[r2SCAN+rVV10] CdZn2Te3 [Cmc2_1]: calculated minimum vertical band gap = 1.536 eV
[DFT-HSE06] ordered Sn0.5Si0.5O2 [Cmmm], +2% biaxial strain in the (010) plane: calculated minimum vertical band gap = 3.569 eV
[DFT-PBEsol] Rb2ZrCl4Br2 [I4/mmm]: calculated minimum vertical band gap = 3.055 eV [expt.: Rb2ZrCl4Br2 (alloy, Fm-3m): optical gap 3.78 eV (optical band gap)]
[DD-PBE0+SOC] BaCdF4 [Cmc2_1], on the lattice of BaMgF4: calculated minimum vertical band gap = 8.936 eV
[DFT-HSE06] Cd4Hg2Se4TeS [Cm]: calculated minimum vertical band gap = 0.683 eV
[M06-SX] Mo2WSe6 [Cm], at 0.5 GPa: calculated minimum vertical band gap = 1.828 eV
[HSE06+D3] RuO4 [I-42m], at 6 GPa: calculated minimum vertical band gap = 3.481 eV
[DFT-r2SCAN] Zn2PbO4 [Cmmm], on the lattice of Zn2SnO4: calculated minimum vertical band gap = 0.709 eV